Compound, Space group, Case, Functional, Remark, Volume per atom [A^3/atom], lab value
ordered YInSe2.5S0.5, Cm, -4.5% [001] uniaxial strain, r2SCAN+D3(BJ)-ATM, -, 27.8, -
magnesium nitride (Mg3N2), P63/mmc, -0.75% biaxial strain parallel to (0001), DFT (LDA), -, 12.0, -
Ga2AlNP2, I-4m2, -1.5% uniaxial strain along [001], DFT-PBEsol, -, 16.9, -
ordered GaP0.25As0.75, I-42m, -, GFN1-xTB (tight binding), -, 23.6, -
Hf2Mn3Ir intermetallic, R-3m, -3% biaxial strain parallel to (11-20), DFT-r2SCAN, not the ground state, 15.2, -
Na2RuZnC6N6, Fm-3m, -, DFT-r2SCAN, -, 18.5, -
15R-SiC, R3m, external pressure of 5 GPa, MEAM (force field), -, 10.1, SiC (P3m1) at ambient pressure: volume = 10.34 Å³/atom (diffraction)
Hf2TiInC, P4/mmm, -, DFT-PBEsol, -, 16.8, -
lanthanum aluminum oxide (La6Al2O), Fm-3m, +0.75% [110] uniaxial strain, HISS, -, 29.6, -
potassium thorium antimonide (K2ThSb2), P-3m1, -, r2SCAN+D3(BJ)-ATM+SOC, -, 37.0, -
ordered In0.4Al0.4Ga0.2Sb0.8As0.2, Imm2, -, DFT (LDA), -, 29.1, -
silver scandium germanide (Ag2ScGe), P4/mmm, -, DFT-r2SCAN, -, 18.3, -
yttrium zirconium carbide (YZrC2), P4/mmm, -, DFT-r2SCAN, -, 14.5, -
gadolinium scandium oxide (Gd3ScO), Pm-3m, -1.2% biaxial strain parallel to (001), DFT-PBEsol, not the ground state, 22.2, -
ordered In2Si1.5Ge0.5O7, R-3m, -, DFT-PBEsol, -, 9.8, -
ordered CdS0.2Se0.6Te0.2, I4mm, -, SOGGA, -, 22.6, -
Lu2ScInGaN5, Imm2, -, SevenNet-0+D3(BJ) (machine-learned potential), -, 12.0, -
Fe2Co, Cmmm, -, HISS, -, 12.0, -
Y3HfZr2P6, C2/m, -, BEEF-vdW, -, 20.2, -
strontium niobium tin oxide (Sr2NbSnO6), I4/m, -, r2SCAN+rVV10, -, 13.3, -
Cs2TiBr5I, I4mm, -1% biaxial strain parallel to (110), DFT-PBEsol, -, 34.4, -
B3PAsSb, P3m1, +0.8% [0001] uniaxial strain, DFT-r2SCAN, -, 14.6, -
ordered GaP0.75Sb0.25, P3m1, -, rMS-RPBEl, -, 22.8, -
yttrium gold sulfide (YAuS2), R-3m, -, PET-OMAD-S (machine-learned potential), -, 25.9, -
ordered Ba2Si0.5Ge0.5O4, Pmn21, external pressure of 16 GPa, DFT-r2SCAN, -, 14.2, -
RhPdCuAl, F-43m, at 12 GPa, SOGGA, -, 12.3, -
nickel aluminum arsenide (NiAlAs), F-43m, -, PET-OMat-S (machine-learned potential), -, 15.2, -
HfNbNi intermetallic, Ima2, -, vdW-DF3-opt2, -, 16.3, -
ordered In0.25Al0.75P0.75Sb0.25, P3m1, -, DFT-r2SCAN, -, 23.9, -
Ag3SiF7, Cm, -, DFT-PBEsol, -, 13.7, -
InSbSe3, Cmc21, +3% [100] uniaxial strain, r2SCAN+D4, -, 27.0, -
cesium potassium bismuth fluoride (CsK2BiF6), R3, external pressure of 1.5 GPa, CAM-B3LYP, -, 20.8, -